Computed values

Task: estimate the r2SCAN meta-GGA result for CuO (P42/mmc).
Answer: atomic volume 10.7 Å^3/atom
Measurements on CuO (C2/c) find a volume of 10.13 Å³/atom (diffraction).

Q: What does spline MEAM (force field) give for R8 Si (R-3, #148) (remark: doubtful: this method may have relaxed the cell to another structure than the given one)?
A: The atomic volume is 17.2 Å^3/atom.
Experiment gives Si (Fd-3m) a volume of 20.02 Å³/atom (298 K, diffraction).

Q: What does SevenNet-0 (machine-learned potential) give for Tl6SiGeF14 (Cmmm, #65) (external pressure of 6 GPa)?
A: The atomic volume is 15.3 Å^3/atom.

Task: estimate the DFT (PBEsol) result for Mo3TlTe3 (P63/m, #176) (-1.6% [0001] uniaxial strain).
Answer: atomic volume 25.0 Å^3/atom
Experiment gives unstrained Mo3TlTe3 (P63/m) a volume of 25.20 Å³/atom (diffraction).

Q: What does DFT (PBEsol) give for K2TaBiO6 (P4/mmm, #123)?
A: The atomic volume is 13.6 Å^3/atom.

Q: What does rev-vdW-DF2 give for ScBN2 (P-6m2, #187)?
A: The atomic volume is 10.2 Å^3/atom.

Q: What does PET-OMat-S (machine-learned potential) give for NbTaAl6 (C2/m, #12) (-1% (001) biaxial strain)?
A: The atomic volume is 15.8 Å^3/atom.

Q: What does DFT (PBE) give for Nb3Mn8Al (P3m1) (-1% biaxial strain in the (0001) plane)?
A: The atomic volume is 12.7 Å^3/atom.

Q: What does CHGNet 0.3.0 (machine-learned potential) give for Cd3F2Br2Cl2 (Fmmm, #69) (+1% [001] uniaxial strain)?
A: The atomic volume is 30.3 Å^3/atom.

Task: estimate the DFT (PBE) result for rock-salt PbTe (Fm-3m) (-1.2% uniaxial strain along [001]).
Answer: atomic volume 35.2 Å^3/atom
In experiments on unstrained PbTe (Fm-3m), the volume is 33.73 Å³/atom (diffraction).

Task: estimate the PET-OMat-S (machine-learned potential) result for wurtzite InN (P63mc) (+1.5% biaxial strain in the (10-10) plane).
Answer: atomic volume 16.4 Å^3/atom
As measured, unstrained InN (P63mc) has a volume of 15.39 Å³/atom (diffraction).

Q: What does PET-MAD-S 1.6 (machine-learned potential) give for NaYF4 (R-3m, #166)?
A: The atomic volume is 13.8 Å^3/atom.

Task: estimate the SevenNet-l3i5 (machine-learned potential) result for NbSi4C3Ge2 (P3m1, #156).
Answer: atomic volume 14.1 Å^3/atom

Task: estimate the DFT (PBE) result for BaSrZrSnO6 (F-43m, #216).
Answer: atomic volume 14.4 Å^3/atom

Q: What does DFT (PBEsol) give for Ge4S2SeTe (Pmmm)?
A: The atomic volume is 21.5 Å^3/atom.

Task: estimate the SevenNet-l3i5 (machine-learned potential) result for HfMoN2 (P-3m1, #164).
Answer: atomic volume 11.2 Å^3/atom

Task: estimate the DFT (PBEsol) result for HfZrMo4 (F-43m, #216) (external pressure of 15 GPa).
Answer: atomic volume 16.6 Å^3/atom

Task: estimate the RPBE result for AgAl (Pmmn) (+2.4% biaxial strain in the (010) plane).
Answer: atomic volume 17.6 Å^3/atom
Measurements on unstrained AgAl (R-3m) find a volume of 17.18 Å³/atom (diffraction).

Q: What does DFT-LDA give for PbSrZr2O6 (Amm2, #38)?
A: The atomic volume is 14.0 Å^3/atom.

Task: estimate the rev-vdW-DF2 result for Nb2WMoTe8 (Pmm2, #25).
Answer: atomic volume 25.8 Å^3/atom

Q: What does DFT (PBE) give for TlO4Cl (F-43m) (+3% biaxial strain in the (001) plane)?
A: The atomic volume is 20.4 Å^3/atom.
In experiments on unstrained TlO4Cl (F-43m), the volume is 18.36 Å³/atom (diffraction).

Q: What does DFT (PBE) give for SiO2 (C2/c, #15) (-2.25% (001) biaxial strain)?
A: The atomic volume is 14.8 Å^3/atom.
Experiment gives unstrained SiO2 (C2/c) a volume of 17.22 Å³/atom (diffraction).

Task: estimate the DFT (PBEsol) result for TiSnO (P3m1, #156).
Answer: atomic volume 18.8 Å^3/atom

Q: What does CHGNet 0.3.0 (machine-learned potential) give for beta-Si3N4 (P63/m before relaxation)?
A: The atomic volume is 10.6 Å^3/atom.
In the lab, it shows a volume of 10.40 Å³/atom (295 K, diffraction).